Computed values

According to r²SCAN, GeF2 (Pnma) has a V/N of 16 Å³/atom. In the lab, GeF2 (P212121) shows a volume of 16.73 Å³/atom (diffraction).
According to r²SCAN+U, trigonal KNiIO6 (P312) has a V/N of 14 Å³/atom.
According to r²SCAN, trigonal Ti4MoSb (P3m1) has a V/N of 17 Å³/atom.
At the r²SCAN level, orthorhombic Ba2Bi2O5 (Pbam) shows a V/N of 18 Å³/atom.
At the r²SCAN+rVV10 level, monoclinic CaBCl5 (Cm) shows a V/N of 31 Å³/atom.
According to GGA-PBE, hexagonal Nb2CuN (P63/mmc) has a V/N of 14 Å³/atom.
At the r²SCAN+rVV10 level, tetragonal Li5Rh2 (P4/mbm) shows a V/N of 15 Å³/atom.
At the r²SCAN+rVV10 level, BaThBr6 (Pmma) shows a V/N of 31 Å³/atom.